- GeO8Si2Zr in C2, No. 5: PW91 mean electron mass 0.71 electron masses
- Au7InO4 in C2/m, No. 12, biaxial ε∥ = +2%, (100) plane: DFT-PBE lattice constant b 6.738 Å, lattice constant c 10.16 Å, density 10.99 g/cm³, strain normal to the (100) plane -3.444 %
- LaNaO6Zr2 in I-42m, No. 121: MACE-MPA-0+D3(BJ) (machine-learned potential) (remark: without LO-TO splitting) top optical phonon 774 cm⁻¹
- AlAsGaSb in R3m, No. 160: DFT-PBEsol volume 26.0 Å³ per atom
- δ3-MoN, ε = -3% along [1-100], all other strain components zero: DFT-PBEsol (remark: doubtful: the cells may differ in a second way, such as a distortion that only some of them made, so their differences needn't come from the stated change) density of states within about 0.4 eV of the Fermi level 0.417 states/eV per atom, energy relative to the unstrained cell 18.12 meV/atom, uniaxial stress, positive in tension -18.97 GPa
- BiCuOSe in P4/nmm, No. 129, at a pressure of 7.5 GPa: DFT-HSE06 theoretical smallest direct gap 1.607 eV
- Zr4Nb2CN5 in P-3m1: MACE-MPA-0 (machine-learned potential) energy of formation -1.35 eV per atom
- Ba2Bi2Se5 in P-3m1, No. 164: LDA (VWN) mean electron mass 0.21 electron masses
- MgPbSSe in Pmm2, No. 25: DFT-PBE (remark: without LO-TO splitting) top optical phonon 308 cm⁻¹
- Mg6SeTe5 in P3m1, No. 156: optB88-vdW theoretical band gap 2.12 eV
- InS in P-6m2, No. 187: PBE+D3(BJ) bulk modulus 30 GPa
- O3Rh2 in R-3c, No. 167, biaxial ε∥ = +1%, (10-10) plane: DFT-PBEsol (remark: doubtful) energy relative to the unstrained cell 1.912 meV/atom
- BeLiP in P4/nmm, No. 129, in the LiBeAs lattice: DFT-PBE elastic constant C33 69.98 GPa, elastic constant C44 29.82 GPa, Poisson's ratio (Hill average) 0.207, longitudinal speed of sound in a polycrystal 6.596 km/s, transverse speed of sound in a polycrystal 4.009 km/s, elastic Debye temperature 540.7 K
- RuNiAl2 in P4/mmm, -1% biaxial strain in the (110) plane: DFT-PBE theoretical band gap 0.00 eV
- Y2InN3 in P-3m1: PET-OMat-S+D3(BJ) (machine-learned potential) lowest optical phonon at the zone centre (negative if imaginary) 102.3 cm⁻¹
- PbTe in Pm-3m, No. 221: r²SCAN+rVV10 volume 30.9 Å³ per atom [lab value: PbTe (Fm-3m): volume 33.36 Å³/atom (120 K, diffraction)]